Simulation summary

Mg3GaAlO6 in R3m, +1.5% uniaxial strain along [0001] by PBE0 => calculated E$_g$^dir 5.542 eV
Ga₃TeSeS, two-dimensional (2D) nanosheet by r2SCAN => calculated E$_g$^dir 2.184 eV
Ba6SiGeO10 in I-42m by PBE+D3(BJ) => calculated E$_g$^dir 3.349 eV
InHF$_2$ in P4/mmm, tetragonal, (001) plane strained biaxially by +3% by HSE06@PBE => calculated E$_g$^dir 3.458 eV
w-boron nitride in P6$_3$mc, hexagonal, (0001) plane strained biaxially by +3% by GW (G0W0@PBE) => calculated E$_g$^dir 9.620 eV; vs measured: BN (hexagonal (layered), P63/mmc): smallest direct gap = 6.42 eV (film, 300 K, photocurrent excitation spectroscopy)
CuGaSeTe in I2$_1$2$_1$2$_1$, orthorhombic by HSE06 => calculated E$_g$^dir 1.181 eV; vs measured: CuGaSeTe (I-42d): band gap = 1.4 eV (film, optical transmittance and reflectance)
Zr3SiO8 in Amm2, on the lattice of Zr3TiO8 by HSE06 => calculated E$_g$^dir 4.893 eV
Hf2ZrSiO8 in P-4m2, at 1.5 GPa by r²SCANh => calculated E$_g$^dir 3.090 eV
Sc2Ge2Te5 in P-3m1, +1% uniaxial strain along [1-100] by PBEsol0 => calculated E$_g$^dir 1.657 eV
W$_2$MoO$_9$ in Cmmm, orthorhombic, (010) plane strained biaxially by +2% by PBE => calculated E$_g$^dir 0.911 eV
Y$_4$Sc$_2$InGaN$_8$ in Cm, monoclinic, (001) plane strained biaxially by -2.4% by PBE => calculated E$_g$^dir 0.746 eV
Al$_2$LuScO$_6$ in P$\bar{6}$m2, hexagonal by HSE06 => calculated E$_g$^dir 4.304 eV
MgZnO2 in R3m, at 6 GPa by r2SCAN => calculated E$_g$^dir 2.063 eV; vs measured: MgZnO2 (alloy, P63mc): band gap = 4.5 eV (film)
PbCdSe$_2$ in P3m1, trigonal by LDA (VWN) => calculated E$_g$^dir 1.356 eV
Sn3Si5 in Cmm2, +2% uniaxial strain along [100] by HSE06 => calculated E$_g$^dir 0.413 eV
Lu$_2$CdS$_4$ thiospinel, (001) plane strained biaxially by +1.6% by HSE06@PBE => calculated E$_g$^dir 2.138 eV; vs measured: unstrained Lu2CdS4 (Fd-3m): band gap = 2.5 eV (powder, 300 K, optical)
InGa$_2$P$_3$ in P3m1, trigonal, -2% [0001] uniaxial strain by PW91 => calculated E$_g$^dir 1.056 eV
CsCu$_2$Br$_3$ in Cmcm, orthorhombic, at 3 gigapascals by HSEsol => calculated E$_g$^dir 3.062 eV; vs measured: CsCu2Br3 (Cmcm) at ambient pressure: optical gap = 3.89 eV (powder, photoluminescence excitation peak at room temperature)
ordered Sn$_{0.5}$Si$_{0.5}$O$_2$ in Cc, monoclinic, +1.8% [010]/[001] shear strain by PBEsol => calculated E$_g$^dir 3.062 eV
molybdenum(IV) selenide, ultrathin sheet by PBE => calculated E$_g$^dir 1.450 eV
In$_2$Ga$_2$SSe$_3$ in P3m1, trigonal, (0001) plane strained biaxially by -2% by PBE+D4 => calculated E$_g$^dir 0.704 eV
GeSb$_2$STe$_3$, ultrathin sheet by GLLB-SC => calculated E$_g$^dir 0.858 eV
paraelectric lithium metatantalate by LDA => calculated E$_g$^dir 3.179 eV; vs measured: LiTaO3 (R3c): smallest direct gap = 4.9 eV (298 K)
PbGe$_2$Te$_3$ in P$\bar{3}$m1, trigonal by r2SCAN => calculated E$_g$^dir 0.633 eV